SnZnSe$_2$ in P3m1, No. 156, under 2 GPa pressure by rev-vdW-DF2 => cell volume per atom 26 Å³ per atom
Zr$_3$W$_2$ in I4/mmm, No. 139, ε_[001] = -0.8%, uniaxial by DFT-PBEsol => cell volume per atom 19 Å³ per atom
α-NiS, ε$_{biax}$ = -0.75% in the (0001) plane by DFT (LDA) => cell volume per atom 12 Å³ per atom [expt.: unstrained NiS (P63/mmc): volume 13.71 Å³/atom (300 K, diffraction)]
TiCl$_2$ in Fmm2, No. 42, ε$_{biax}$ = +0.5% in the (010) plane by HSE06+D3 => cell volume per atom 19 Å³ per atom
VMo$_2$NbS$_8$ in P2/m, No. 10 by PET-OMAD-S (machine-learned potential) => cell volume per atom 16 Å³ per atom
TiPdGe in Pnma by DFT-PBEsol => cell volume per atom 15 Å³ per atom [expt.: TiPdGe (P-62m): volume 15.52 Å³/atom (293 K, diffraction)]
ScPd$_2$Sb in Fm$\bar{3}$m, No. 225 by PET-OMat-S (machine-learned potential) => cell volume per atom 18 Å³ per atom
TaW$_6$Cu in P4/mmm, No. 123 by r2SCAN+rVV10 => cell volume per atom 16 Å³ per atom
V$_4$Mo$_3$Mn in P4/mmm, No. 123 by DFT-PBEsol => cell volume per atom 13 Å³ per atom
TiCoGe in P6$_3$mc, No. 186 by hybrid DFT (HSE06) => cell volume per atom 14 Å³ per atom
Heusler TiRu$_2$Al by DFT-PBEsol => cell volume per atom 14 Å³ per atom
CsAlTe$_2$ in Immm, No. 71 by DFT (r2SCAN) => cell volume per atom 43 Å³ per atom
CSe$_2$ in P4$_2$/mnm, No. 136, under 0.5 GPa pressure by PET-OMAD-S+D3(BJ) (machine-learned potential) => cell volume per atom 24 Å³ per atom
C$_{13}$H$_{16}$Ru in P$\bar{1}$, No. 2, under 4 GPa pressure by r2SCAN+D3(BJ)-ATM => cell volume per atom 7 Å³ per atom [expt.: C13H16Ru (P-1) at ambient pressure: volume 8.54 Å³/atom (100 K, diffraction)]
NbWS$_2$Se$_2$ in Pm, No. 6, ε$_{biax}$ = +0.8% in the (001) plane by rev-vdW-DF2 => cell volume per atom 20 Å³ per atom
Pb$_2$NbN$_3$ in C2/c, No. 15 by PET-MAD-S 1.6 (machine-learned potential) => cell volume per atom 18 Å³ per atom